Formula, Symmetry, Case, experiment, Theory, Remark, Result
wurtzite GaP, P63mc, +3% biaxial strain in the (11-20) plane, "GaP (wurtzite, P63mc): band gap = 2.13 eV (nanostructure, 4 K)", HSE06@PBE, -, calculated smallest direct gap 2.019 eV
KLaRu2O6, Amm2, -, -, r2SCAN meta-GGA, without LO-TO splitting, highest zone-center phonon 830 cm-1
InGaS3, R3c, "(0001) in-plane biaxial strain of +3%, no out-of-plane cell relaxation", unstrained InGaS3 (P61): band gap = 2.73 eV (imaging spectroscopic ellipsometry), DFT (PBEsol), -, calculated band gap 0.00 eV
GaAlAs2, P3m1, -, -, GW (G0W0@PBE), -, calculated band gap 1.31 eV
SiGe7, Amm2, -, -, DFT (PBE), -, volume 23.5 Å³/atom
CaSO4, F-43m, +0.5% uniaxial strain along [001], -, DFT (PBE), "doubtful: differences from other cells or methods may come from unequal k-meshes, smearings or other settings", lowest optical phonon at the zone centre (negative if imaginary) 20.42 cm⁻¹
MnPdF4, I4/mcm, -, -, r2SCAN meta-GGA, -, largest spin moment on one atom 4.630 μB
CoFePt3Ni3, P-4m2, -, -, DFT (PBE), -, magnetic moment 1.03 μB/atom
GaInPSb, Pmm2, -2% biaxial strain parallel to (001), -, DFT (PBE), -, "energy relative to the unstrained cell 6.022 meV/atom; mean in-plane stress, positive in tension -1.723 GPa"
SnO, -, freestanding sheet, -, DFT (PBEsol), -, electron affinity 2.55 eV
Hg4Se3Te, P3m1, -, -, r2SCAN meta-GGA, -, bulk modulus 47 GPa
Ba2ZrTiO6, Pmm2, 12 GPa, -, r2SCAN+D3(BJ)-ATM, -, volume 13.0 Å³/atom